First-principles data

AlB2-type HfB2 (space group #191) by PBEsol+SOC => volume 9.7 Å³/atom [experiment: volume 9.90 Å³/atom (diffraction)]
Ba2Sr2As2O (space group #139) by DFT (PBEsol) => volume 28.8 Å³/atom
GaGeAs (space group R-3m) by MACE-MPA-0 (machine-learned potential) => B0 61 GPa
ε-Ag3Sn (space group #59), +2% biaxial strain in the (001) plane, other dimensions held by DFT (PBEsol) => softest optical mode frequency at q = 0 (negative if unstable) 62.74 1/cm
ordered Cs0.5Rb0.5CaBi (space group #99) by DFT (PBEsol) (remark: doubtful) => hole conductivity effective mass (directional harmonic mean) 2.463 m_e
LaAu2InO4 (space group #164) by DFT (r2SCAN) => volume 17.2 Å³/atom
ZnPdAu6 (space group #139), on the lattice of CdPdAu6 by DFT (LDA) (remark: doubtful) => DOS within ~0.2 eV of EF 0.337 states/eV per atom
ordered SnSe0.25Te0.75 (space group #123), on the lattice of Pb4SeTe3 by N12-SX => theoretical band gap Eg 0.15 eV
CaMg3AsSe2Cl (space group #71) by DFT (r2SCAN) => formation energy per atom -1.50 eV atom⁻¹
Na7BiO6 (space group #146) by MACE-MPA-0 (machine-learned potential) => VRH shear modulus G 23.93 GPa, Young's modulus E in the Hill approximation 62.80 GPa, elastic stiffness c11 90.83 GPa, elastic stiffness c12 50.26 GPa, elastic stiffness c13 37.04 GPa, elastic stiffness c33 76.57 GPa
KSrI3 (space group #63), at 8 GPa by sX-LDA => theoretical min. direct gap 3.852 eV
zinc-blende BeS (space group F-43m) by AM05 => volume 14.3 Å³/atom